According to DFT (r2SCAN), In2Ga2AlP4As (Cm) has an E_form of -0.47 eV atom⁻¹. At the DFT-PBEsol level, Al substituting for Zn in MgZn (P63/mmc) (16.7% Al) shows a density of states N(E) averaged over approximately EF ± 0.4 eV of 0.353 states/eV per atom. According to HSE06@PBE, the (110) surface of BSbO4 (I41/amd) (4.4 Å film) has an IP of 9.39 eV. According to DFT-PBE, the neutral point defect V_Mo (next to 6 Te) in ordered MoS0.5Te1.5 (P3m1) (24-atom supercell, elemental reference states) (remark: doubtful: it includes the strain energy of another functional's geometry) has a formation energy E_f of 2.87 eV. According to EAM (force field), Co2PtNi9 (P-3m1) has a bulk modulus K of 191 GPa. At the PET-OMat-S (machine-learned potential) level, TiNi2Al3(10-10) (P-3m1) (slab thickness = 4.8 Å) shows an E_surf of 1.43 J/m². At the PET-OMat-S (machine-learned potential) level, cubic GaN shows an average volume per atom of 11.8 Å^3/atom. In the lab, GaN (P63mc) shows a volume of 11.52 Å³/atom (diffraction). According to DFT (r2SCAN), ordered In0.2Ga0.8P(010) (Cm) (slab thickness = 7.8 Å) has a CBM depth below vacuum of 4.03 eV. At the r2SCAN+rVV10 level, the point defect Fe_Mn (site 1 of 2) in Mn3O4 (I41/amd) (1 of 12 replaced) shows a net μ_spin per cell of 13 μB and a maximum atom-resolved spin moment of 4.290 μB. At the LAK level, Ga2AlAs2Sb (Imm2) shows a calculated VBM–CBM gap of 1.22 eV. According to DFT (LDA), the neutral point defect V_N (next to 3 Ga and 1 In) in ordered Ga0.5In0.5N (P3m1) (36-atom supercell, elemental reference states) (remark: doubtful: it includes the strain energy of another functional's geometry) has a formation energy E_f of 3.41 eV. At the EAM (force field) level, CoPtNi (P4/nmm) shows an average volume per atom of 12.0 Å^3/atom. At the DFT (r2SCAN) level, a (100)-oriented slab of WO2 (~10 Å thick, outermost O replaced by Se) shows a density of states N(E) averaged over approximately EF ± 0.2 eV of 0.464 states/eV per atom. According to MACE-MPA-0 (machine-learned potential), spinel CdIn2O4 has a vL (polycrystal) of 5.248 km s⁻¹, a transverse elastic wave velocity in the polycrystal of 2.559 km s⁻¹ and an elastic Debye temperature θD of 351.3 K. At the DFT-PBEsol level, Ca substituting for Na in O3-NaRhO2 (R-3m) (14.3% Ca) shows a cell length a of 3.158 Å, a c of 15.09 Å, an average distance from the impurity site to the 6 nearest atoms of 2.357 Å and a relative variation of the volume per atom of 0.748 %. According to r2SCAN+rVV10, the neutral point defect Te_Sb in SnSb2Te4 (R-3m) (28-atom supercell) has a calculated electronic gap between occupied and empty levels of 0.000 eV. At the DFT-PBEsol level, ordered Hf0.5Ti0.5N(110) (P4/mmm) (slab thickness = 8.8 Å) (remark: doubtful: it includes the strain energy of another functional's geometry) shows an E_surf of 1.69 J/m². At the DFT-PBE level, CdNiO2 (R-3m) shows a density of states N(E) averaged over approximately EF ± 0.4 eV of 0.130 states/eV per atom, a degree of spin polarisation around EF of -31.58 % and a maximum atom-resolved spin moment of 1.539 μB. According to DFT (r2SCAN), Ta2Nb2CN3(11-20) (P3m1) (slab thickness = 4.5 Å) has a density of states N(E) averaged over approximately EF ± 0.2 eV of 0.781 states/eV per atom. At the HSE06@PBE level, cubic K3Sb(110) (slab thickness = 8.9 Å) shows an IP of 3.12 eV. When K3Sb (phase not stated) is measured, the ionisation energy is 2.6 eV (film, photoelectric threshold energy, photoemission threshold). According to DFT-PBEsol, ordered Mo0.5W0.5Si2(100) (Cmmm) (slab thickness = 9.0 Å) has an E_surf of 2.48 J/m². At the DFT-PBEsol level, the point defect Cd_In in In2AuSb3 (Cm) (1 of 10 replaced) shows a cell length a of 7.578 Å, a lattice parameter b of 13.98 Å, a c of 4.622 Å, an average distance from the impurity site to the 4 nearest atoms of 2.800 Å and a relative variation of the volume per atom of -0.506 %. At the DFT-PBEsol level, Cd8Te6SeS (F-43m) shows a harmonic mean of the directional hole effective masses of 0.133 m_0 and an E_mix (ref. Cd4Te3Se and Cd4Te3S, both P-43m) of 0.706 meV per atom. At the DFT (r2SCAN) level, the point defect Al_Ga in LaPt3Ga2 (P6/mmm) (x_Al = 16.7%) shows a cell length a of 5.631 Å, a c of 3.994 Å, an average distance from the impurity site to the 6 nearest atoms of 2.553 Å and a relative variation of the volume per atom of -0.137 %.